We ran HISS on LiAgPbMnCl6 (R3) and found that its calculated electronic band gap is 4.88 eV.
When the hafnium niobium silicide HfNb2Si2 (P4/mbm) is calculated with LDA, the calculated electronic band gap is 0.00 eV.
When a (11-20) slab of tantalum carbide Ta3C2 (R-3m) (7.8 Å film) is calculated with HSE06, the calculated electronic band gap is 0.00 eV.
When the (110) surface of Ir5CoAl4 (P4/mmm) (6.3 Å film) is calculated with PBEsol, the calculated electronic band gap is 0.00 eV.
We ran GW (G0W0 from HSE06) on In4Al4PNAs6 (I-42m) and found that its calculated electronic band gap is 1.17 eV.
When intermetallic Y3Lu3Ru4Ni2 (I4/mmm) is calculated with HISS, the calculated electronic band gap is 0.00 eV.
We ran N12 on a 2D sheet of PbCdBr2I2 (C2/m) (2 layers) and found that its calculated electronic band gap is 2.59 eV.
We ran r2SCAN on intermetallic Hf6Ti6AlIn3 (Fmm2) and found that its calculated electronic band gap is 0.00 eV.
When a (101) slab of intermetallic Hf5MoRu4 (P4/mmm) (12.6 Å film) is calculated with r2SCAN+SOC, the calculated electronic band gap is 0.00 eV.
When ordered Cs0.625Na0.375Te (Cm) is calculated with sX-LDA (remark: doubtful: the cells may differ in a second way, such as a distortion that only some of them made, so their differences needn't come from the stated change), the calculated electronic band gap is 1.17 eV.
In the lab, bulk ZnP2 (black modification (type 2)) shows a band gap of 1.6 eV (single crystal, 2 K, from C exciton series, E parallel to c). We ran HSE06 on a (100) slab of zinc phosphide ZnP2 (Pna2_1) (4.6 Å film) and found that its calculated electronic band gap is 2.27 eV.
When the (10-10) surface of Pt3Cu2 (P-3m1) (4.7 Å film) is calculated with r2SCAN+SOC, the calculated electronic band gap is 0.00 eV.
When Cd2CoAs2O8 (P-1) is calculated with HSEsol, the calculated electronic band gap is 2.48 eV.
When a (110) slab of intermetallic Hf5Mn4Ga (P4/mmm) (4.5 Å film) is calculated with r2SCAN, the calculated electronic band gap is 0.00 eV.
We ran SOGGA on In4GaAs3Sb2 (Cm) and found that its calculated electronic band gap is 0.00 eV.
We ran HSE06 on the (100) surface of Fr5Br4I (Immm) (5.2 Å film) and found that its calculated electronic band gap is 4.38 eV.
When a 2D sheet of iron nickel telluride Fe2NiTe2 (Ibam) (1 layer) is calculated with HSE06+D3(BJ), the calculated electronic band gap is 0.00 eV.
When a (10-11) thin film of lanthanum zinc arsenide LaZn2As2 (about 10 Å thick (on the ordered crystal's own axes)) is calculated with r2SCAN, the calculated electronic band gap is 0.00 eV.
When Pd2PtGe2 (Cmc21) is calculated with rev-vdW-DF2, the calculated electronic band gap is 0.00 eV.
We ran r2SCAN on the (100) surface of GaAl2BN4 (I-4) (10.6 Å film) (remark: doubtful: the gap is so narrow that the bands may be crossed or inverted) and found that its calculated electronic band gap is 0.12 eV.
We ran LDA on a (010) slab of rubidium silver tantalum sulfide Rb2AgTaS4 (Fddd) (6.8 Å film) and found that its calculated electronic band gap is 2.40 eV.
Measurements on bulk CsIO3 (R3m) find a band gap of 4.2 eV (powder). When a (100) slab of CsIO3 (Pmn2_1) (13.1 Å film) is calculated with HSE12s, the calculated electronic band gap is 4.89 eV.
We ran HSE06 on the (010) surface of HfNbCoSi2 (C2/m) (5.7 Å film) and found that its calculated electronic band gap is 0.00 eV.
We ran HSE06 on a (001) thin film of scandium selenide ScSe2 (about 10 Å thick, with S for the outermost Se) and found that its calculated electronic band gap is 1.96 eV.